DFT results

[MACE-MPA-0 (machine-learned potential)] TaTiCa2O6 in #87: volume = 12.2 Å^3/atom
[PBE+U] Gd3AgSnTe7 in P63: volume = 31.2 Å^3/atom
[PET-MAD-S 1.6 (machine-learned potential)] HgMgTe2 in #166: volume = 27.8 Å^3/atom
[PBEsol] 2H-CuScO2 in P63/mmc, -3% biaxial strain in the (0001) plane: volume = 12.0 Å^3/atom [measured: unstrained CuScO2 (P63/mmc): volume = 12.77 Å³/atom (100 K, diffraction)]
[PET-OMat-S+D3(BJ) (machine-learned potential)] Ti2NbVO8 in Cm, -1% biaxial strain in the (001) plane: volume = 12.6 Å^3/atom
[PBE+U] Rb3CrO3 in P213: volume = 25.2 Å^3/atom
[r2SCAN] Be3HgS2Se2 in #25, (010) in-plane biaxial strain of +1%: volume = 18.6 Å^3/atom
[PBE] LuFe6Ga6 in Immm: volume = 14.1 Å^3/atom